Computed values

Q: What does PBEsol give for tetragonal FeSb2 (iron diantimonide) (I4/mcm, No. 140) (remark: without LO-TO splitting)?
A: The maximum zone-center phonon frequency (no LO-TO splitting) is 162 cm^-1.
Experiment gives FeSb2 (Pnnm) a highest zone-centre phonon of 277 cm⁻¹ (at 5 K, by infrared reflectance, on a single crystal).

Task: estimate the r²SCAN result for cubic Rh4TiHf3P4 (P-43m, No. 215) (at the lattice parameters of Hf3TiRh4As4) (remark: without LO-TO splitting).
Answer: maximum zone-center phonon frequency (no LO-TO splitting) 281 cm^-1

Q: What does PBEsol give for tetragonal InAsO4 (indium arsenate) (I41/amd, No. 141) (remark: without LO-TO splitting)?
A: The maximum zone-center phonon frequency (no LO-TO splitting) is 855 cm^-1.

Q: What does HSE06 give for RbAu2PSe4 (I222) (remark: without LO-TO splitting)?
A: The maximum zone-center phonon frequency (no LO-TO splitting) is 439 cm^-1.

Q: What does PET-OMat-S (machine-learned potential) give for tetragonal Sc2PN (P4/mmm, No. 123) (P = 1.5 GPa) (remark: without LO-TO splitting)?
A: The maximum zone-center phonon frequency (no LO-TO splitting) is 425 cm^-1.

Q: What does r²SCAN give for cubic W3FeV4 (Im-3m, No. 229) (remark: without LO-TO splitting)?
A: The maximum zone-center phonon frequency (no LO-TO splitting) is 326 cm^-1.

Q: What does AM05 give for BaCuP (P-6m2) (remark: without LO-TO splitting)?
A: The maximum zone-center phonon frequency (no LO-TO splitting) is 261 cm^-1.

Task: estimate the PBEsol result for tetragonal Ga2Ni2Sc (I4/mmm, No. 139) (remark: without LO-TO splitting).
Answer: maximum zone-center phonon frequency (no LO-TO splitting) 278 cm^-1

Task: estimate the PET-OMAD-S (machine-learned potential) result for trigonal Al6CuIr2 (P-3m1, No. 164) (remark: without LO-TO splitting).
Answer: maximum zone-center phonon frequency (no LO-TO splitting) 311 cm^-1

Task: estimate the r²SCAN result for monoclinic Cd3Ca2Se4Te (Cm, No. 8) (under uniaxial strain of +1.5% in the [100] direction) (remark: without LO-TO splitting).
Answer: maximum zone-center phonon frequency (no LO-TO splitting) 202 cm^-1

Task: estimate the PBEsol result for Heusler AlCu2Ti (under uniaxial strain of +1.5% in the [110] direction) (remark: without LO-TO splitting).
Answer: maximum zone-center phonon frequency (no LO-TO splitting) 300 cm^-1

Task: estimate the PBEsol result for tetragonal BiScS (P4/nmm, No. 129) (remark: without LO-TO splitting).
Answer: maximum zone-center phonon frequency (no LO-TO splitting) 310 cm^-1

Q: What does r²SCAN give for tetragonal YbCs2Cl4 (I4/mmm, No. 139) (P = 4.5 GPa) (remark: without LO-TO splitting)?
A: The maximum zone-center phonon frequency (no LO-TO splitting) is 328 cm^-1.

Task: estimate the SevenNet-0 (machine-learned potential) result for AlB2-type scandium diboride (+3% [0001] uniaxial strain, lateral dimensions fixed) (remark: without LO-TO splitting).
Answer: maximum zone-center phonon frequency (no LO-TO splitting) 576 cm^-1

Q: What does r²SCAN give for Sn2Se (P63/mmc) (remark: without LO-TO splitting)?
A: The maximum zone-center phonon frequency (no LO-TO splitting) is 139 cm^-1.

Q: What does MACE-MPA-0 (machine-learned potential) give for rhombohedral CuLuO2 (R-3m, No. 166) (remark: without LO-TO splitting)?
A: The maximum zone-center phonon frequency (no LO-TO splitting) is 624 cm^-1.

Q: What does r²SCAN give for CsAg5Bi2 (P3m1) (remark: without LO-TO splitting)?
A: The maximum zone-center phonon frequency (no LO-TO splitting) is 154 cm^-1.

Q: What does PET-OMat-S+D3(BJ) (machine-learned potential) give for trigonal Hg5MgSe4Te2 (P31m, No. 157) (remark: without LO-TO splitting)?
A: The maximum zone-center phonon frequency (no LO-TO splitting) is 264 cm^-1.

Q: What does HSE06 give for orthorhombic Al4N3Sb (Pmm2, No. 25) (at the lattice parameters of Al4N3As) (remark: without LO-TO splitting)?
A: The maximum zone-center phonon frequency (no LO-TO splitting) is 731 cm^-1.

Q: What does WC give for tetragonal Al2CuPS2 (I-4m2, No. 119) (remark: without LO-TO splitting)?
A: The maximum zone-center phonon frequency (no LO-TO splitting) is 465 cm^-1.

Task: estimate the PET-MAD-S 1.6 (machine-learned potential) result for tetragonal Ta2ZrNbGe2 (I4mm, No. 107) (remark: without LO-TO splitting).
Answer: maximum zone-center phonon frequency (no LO-TO splitting) 260 cm^-1

Q: What does r²SCAN give for cubic RhNb3 (Pm-3n, No. 223) ((111) in-plane biaxial strain of -1%) (remark: without LO-TO splitting)?
A: The maximum zone-center phonon frequency (no LO-TO splitting) is 301 cm^-1.

Q: What does PBEsol give for monoclinic CdSe (cadmium selenide) (P21/m, No. 11) (P = 1.5 GPa) (remark: without LO-TO splitting)?
A: The maximum zone-center phonon frequency (no LO-TO splitting) is 235 cm^-1.

Q: What does PBEsol give for hexagonal CoTe (cobalt(II) telluride) (P63/mmc, No. 194) (remark: without LO-TO splitting)?
A: The maximum zone-center phonon frequency (no LO-TO splitting) is 246 cm^-1.